{"formula": "rutile-type FeF2", "xc": "BLYP", "atomic volume [Å3/atom]": 12.8, "lab value": "volume = 12.17 Å³/atom (diffraction)"}
{"formula": "Li2ZnSnSe4", "sg": "Pc", "xc": "vdW-DF2", "atomic volume [Å3/atom]": 27.1, "lab value": "volume = 24.45 Å³/atom (296 K, diffraction)"}